Computed values

Crystal, Symmetry, lab value, Theory, Remark, Result
thallium vanadium sulfide, "I-43m, No. 217", a = 7.504 Å (diffraction), PBE, -, unit cell dimension a 7.678 Å
TbIG, "Ia-3d, No. 230", "a = 12.436 Å (garnet, 298 K)", r²SCAN+rVV10, -, unit cell dimension a 12.336 Å
antimony telluride iodide, "C2/m, No. 12", "a = 13.698, b = 4.229, c = 9.191 Å (monoclinic, single crystal, single-crystal XRD, on the paper's own axes)", optB88-vdW, -, unit cell dimension a 13.903 Å; b 4.286 Å; cell parameter along the c axis 9.366 Å; unit-cell angle β 128.47 deg
1T-chromium ditelluride, "P-3m1, No. 164", "a = 3.79, c = 6.1 Å (1T, quoted from earlier experiment)", vdW-DF2, -, unit cell dimension a 3.993 Å; cell parameter along the c axis 6.487 Å
MnPS3, C2/m, a = 6.08 Å (on the paper's own axes), BEEF-vdW, -, unit cell dimension a 6.122 Å; b 10.603 Å; cell parameter along the c axis 7.177 Å; unit-cell angle β 106.45 deg
tetradymite-type Sb2Te2Se, -, "a = 4.178, c = 29.896 Å (rhombohedral tetradymite, 300 K, hexagonal setting, powder XRD)", r²SCAN0, -, unit cell dimension a 4.187 Å; cell parameter along the c axis 31.539 Å
EuLi2GeS4, "I-42m, No. 121", "a = 6.545, c = 7.696 Å", revPBE, -, unit cell dimension a 6.611 Å; cell parameter along the c axis 7.907 Å
L12 Rh3Nb, -, a = 3.857 Å (diffraction), OFR2, -, unit cell dimension a 3.854 Å
NiLuC2, "Amm2, No. 38", "a = 3.451, b = 4.479, c = 5.986 Å (single crystal, 298 K, single-crystal XRD, on the paper's own axes)", LAK, -, unit cell dimension a 3.489 Å; b 4.488 Å; cell parameter along the c axis 6.006 Å
Co2FeGa, Fm-3m, a = 5.737 Å (L2_1), BEEF-vdW, -, unit cell dimension a 5.751 Å
2MC-Sb5O7I, -, -, HSE06, -, unit cell dimension a 6.947 Å; b 13.257 Å; cell parameter along the c axis 13.746 Å; unit-cell angle β 121.49 deg
rock salt barium monosulfide, "Fm-3m, No. 225", "a = 6.386 Å (powder, XRD)", r2SCAN, -, unit cell dimension a 6.448 Å
caesium antimony iodide, "P-3m1, No. 164", "a = 8.42, c = 10.386 Å", optB88-vdW, -, unit cell dimension a 8.425 Å; cell parameter along the c axis 10.421 Å
CdCl2-type nickelous iodide, "R-3m, No. 166", "a = 3.895, c = 19.63 Å (CdCl2 type, X-ray diffraction)", LDA, -, unit cell dimension a 3.804 Å; cell parameter along the c axis 18.033 Å
K2EuGeSe5, P21/c, -, LAK, -, unit cell dimension a 12.030 Å; b 10.086 Å; cell parameter along the c axis 8.975 Å; unit-cell angle β 90.28 deg
orthorhombic chromium monoboride, -, "a = 2.978, b = 7.87, c = 2.935 Å (on the paper's own axes)", optB88-vdW, -, unit cell dimension a 2.931 Å; b 7.842 Å; cell parameter along the c axis 2.912 Å
L21 SnHfNi2, -, "a = 6.237 Å (AlCu2Mn type, powder)", RPBE, -, unit cell dimension a 6.339 Å
chromic chloride, "C2/m, No. 12", "a = 5.967, b = 10.332, c = 6.131 Å (single crystal, 293 K, single-crystal X-ray diffraction, on the paper's own axes)", revTPSS, -, unit cell dimension a 6.017 Å; b 10.421 Å; cell parameter along the c axis 7.539 Å; unit-cell angle β 104.44 deg
molybdenum boron carbide, "Cmcm, No. 63", -, HSE06, -, unit cell dimension a 3.078 Å; b 17.312 Å; cell parameter along the c axis 3.043 Å
Nb2Rb3AsSe11, "Cc, No. 9", -, PBE0, -, unit cell dimension a 15.290 Å; b 13.795 Å; cell parameter along the c axis 10.194 Å; unit-cell angle β 98.50 deg
cadmium telluromolybdate, "P-42_1m, No. 113", "a = 5.286, c = 9.066 Å (293 K, diffraction)", B3LYP, -, unit cell dimension a 5.339 Å; cell parameter along the c axis 9.613 Å
Nb3Se5Cl7, "P2_1/m, No. 11", -, HSE06+D3, -, unit cell dimension a 7.413 Å; b 12.517 Å; cell parameter along the c axis 7.953 Å; unit-cell angle β 106.41 deg
strontium dihydroxide, "Pnma, No. 62", -, RPBE, it relaxed far from the starting structure, unit cell dimension a 12.836 Å; b 3.946 Å; cell parameter along the c axis 5.935 Å
A15 AuZr3, -, a = 5.482 Å (A15), revPBE, -, unit cell dimension a 5.552 Å